DFT results

* RuFe5Ti3Si3 (Imm2): HISS+SOC volume 11.4 Å³ per atom
* Na3VBr6 (C2): DFT (PBEsol) volume 28.6 Å³ per atom
* Ga10Ru4CaSr (C2/m): HSE06 hybrid DFT volume 18.3 Å³ per atom
* Sc5Sb4Se (Immm): PET-OMat-S (machine-learned potential) volume 24.6 Å³ per atom
* silver aluminium oxide (I-42d): HSE06 hybrid DFT volume 12.7 Å³ per atom [measured: AgAlO2 (P63/mmc): volume = 11.09 Å³/atom (diffraction)]
* MoTaS3Se (Cm): r2SCAN+D3(BJ) volume 19.1 Å³ per atom
* In3Se4 (C2/m): r2SCAN meta-GGA volume 26.4 Å³ per atom
* In2Ni (Fddd): PET-OMat-S (machine-learned potential) volume 18.8 Å³ per atom
* La3Si2CO9F3 (Amm2): SevenNet-l3i5 (machine-learned potential) volume 13.5 Å³ per atom
* PdLa4SeSO (P-1): MACE-MPA-0 (machine-learned potential) volume 24.6 Å³ per atom
* Pb2Cs2I3Br3 (Pmc2_1): r2SCAN meta-GGA volume 42.9 Å³ per atom
* Al6Co6VNb4TaLi6 (P1): r2SCAN+rVV10 volume 13.1 Å³ per atom
* Ir4Cr5 (I4/mmm): DFT (PBEsol) (remark: doubtful: two programs disagree under PBEsol) volume 12.6 Å³ per atom
* GaLiK2P2 (Ibam): r2SCAN meta-GGA volume 23.1 Å³ per atom
* LaGaTeSe (Pm): PET-MAD-S 1.6+D3(BJ) (machine-learned potential) volume 27.4 Å³ per atom
* ordered MgSe0.2Te0.8 (I-4m2): r2SCAN meta-GGA volume 32.1 Å³ per atom